First-principles data

## Ni2Cs2Si2O7 (space group P-31m, no. 162)
PBE+U results
net spin moment: 0.00 μ_B/atom

## Ti-Au compound TiAu2 (space group I4/mmm, no. 139), biaxially strained by +1.6% in the (001) plane, cell otherwise fixed
DFT (PBE) results
net spin moment: 0.11 μ_B/atom

## hafnium tungsten vanadium oxide (Hf2WVO8) (space group C2/m, no. 12), -3% equibiaxial strain in (001)
DFT (PBE) results
net spin moment: 0.25 μ_B/atom

## Mn2Fe2PdNi3 (space group P4mm), -0.75% uniaxial strain along [001]
DFT (PBEsol) results
net spin moment: 1.86 μ_B/atom

## neodymium aluminum germanide (NdAlGe) (space group I41md, no. 109)
LAK results
net spin moment: 1.12 μ_B/atom
measured: saturation moment per atom 0.9667 μB (LaPtSi-type tetragonal, single crystal, in a saturating field, 2 K, magnetisation)

## Co-Pd-Pt compound Co3PdPt3 (space group R3, no. 146)
LAK results
net spin moment: 1.07 μ_B/atom

## Fe-Co-Pd-Ni compound FeCoPdNi (space group Pmmm, no. 47)
vdW-DF-cx results
net spin moment: 1.37 μ_B/atom
measured: Fe0.25Co0.25Ni0.25Pd0.25 (alloy, Fm-3m): saturation moment per atom 1.458 μB (50 K, isothermal magnetization curve)

## manganese boride (MnB2) (space group P6/mmm, no. 191), sheared by +2.25% between the [11-20] and [0001] axes
SCAN results
remark: not the ground state
net spin moment: 0.71 μ_B/atom
measured: unstrained MnB2 (AlB2 type, P6/mmm): saturation moment per atom 0.0833 μB (bulk magnetic measurements)